| Crystal | Symmetry | Functional | Remark | Result | experiment |
|---|---|---|---|---|---|
| AcCaO6Os | No. 149 | DFT-r2SCAN | - | occupation n_2p per O atom 4.8; occupied O 2p band center relative to the Fermi level -3.51 eV | - |
| AgCHf2Ti | No. 123 | DFT-r2SCAN | - | imaginary dielectric function ε_2 (interband only) at 3 eV 14; imaginary dielectric function ε_2 (interband only) at 5 eV 8.6 | - |
| BiO5Ra2Rb | No. 71 | r²SCAN shifted to the HSE06 gap | - | long-wavelength limit of the optical refractive index n_∞ 2.00; electronic contribution to the dielectric constant 3.99; index of refraction at 589 nm 2.08; long-wavelength Δn 0.064; birefringence Δn at 589 nm 0.083; absorption threshold for vertical transitions at α = 1 μm⁻¹ 3.04 eV | - |
| Li2NbOF5 | C2 | DFT-r2SCAN | - | mean atomic volume 15.6 A^3/atom | - |
| Nb12PtZn3 | No. 47 | DFT-r2SCAN | - | imaginary dielectric function ε_2 (interband only) at 3 eV 18; imaginary dielectric function ε_2 (interband only) at 5 eV 10 | - |
| Na3EuF7 | Cm | DFT-r2SCAN | - | mean atomic volume 14.3 A^3/atom | - |
| F6SbZn | No. 148 | DFT-r2SCAN | - | unscreened Drude plasma energy 2.10 eV; smallest principal value of unscreened ħω_p 1.96 eV; lowest plasmon excitation energy 1.43 eV; threshold photon energy ħω_ib for interband absorption 3.86 eV; optical transparency window width ΔE above the plasmon 2.43 eV; absorptance averaged over the solar spectrum in the opaque limit 77 % | - |
| tricobalt tetrasulfide | No. 227 | DFT-r2SCAN | - | mean atomic volume 15.1 A^3/atom | volume 14.91 Å³/atom (diffraction) |
| Ag5FSe2 | No. 8 | DFT-r2SCAN | - | average net Bader charge per Ag atom 0.35 e; average net Bader charge per Se atom -0.50 e; average net Bader charge per F atom -0.76 e | - |
| GeLiO5U | No. 15 | r²SCAN+U shifted to the HSE06 gap | - | long-wavelength limit of the optical refractive index n_∞ 1.87; electronic contribution to the dielectric constant 3.50; index of refraction at 589 nm 1.91; long-wavelength Δn 0.073; birefringence Δn at 589 nm 0.081; Abbe number (ν_d) 35 | - |
| Zr3RuIr2Ga3 | P-62m | DFT-r2SCAN | - | Ru quadrupolar coupling constant C_Q (absolute value) 177 MHz; highest nuclear quadrupole resonance frequency of ruthenium 53.1 MHz; principal component of the electric field gradient at the gallium site 4.84 ×10²¹ V/m²; EFG asymmetry parameter η at the Ga site 0.34; Ga quadrupolar coupling constant C_Q (absolute value) 20.0 MHz; highest nuclear quadrupole resonance frequency of gallium 10.2 MHz | - |
| PbBiO2F | P3m1 | r²SCAN+rVV10 | - | first-neighbor distance r(Bi–O) 2.15 Å; first-neighbor distance r(Pb–O) 2.39 Å; first-neighbor distance r(Bi–F) 2.65 Å | - |
| Y2ZnSi2 | P4/mbm | DFT-r2SCAN | - | ⟨ε_2^inter⟩ (800–2500 nm) 25 | - |
| CdNpO6Rh | No. 163 | DFT-r2SCAN | - | occupation n_4d per Cd atom 9.9; band center ε_4d − E_VBM of occupied Cd states -7.17 eV; occupation n_4d per Rh atom 6.9; band center ε_4d − E_VBM of occupied Rh states -3.49 eV; occupation n_6d per Np atom 1.6; band center ε_6d − E_VBM of occupied Np states -4.54 eV | - |
| Sr2ScIr4Sn3 | P-4m2 | DFT-r2SCAN | - | first-neighbor distance r(Ir–Sn) 2.63 Å; first-neighbor distance r(Sc–Ir) 2.70 Å; first-neighbor distance r(Sr–Sn) 3.37 Å | - |
| In7Sr2 | No. 164 | DFT-r2SCAN | metallic, and in good metals electrons carry most of the heat | bulk-to-shear modulus ratio 3.00; longitudinal wave velocity 3.06 km/s; transverse speed of sound 1.47 km/s; mean sound velocity v_m 1.65 km/s; Debye temperature 161 K; glass limit of κ_lat 0.36 W m⁻¹ K⁻¹ | - |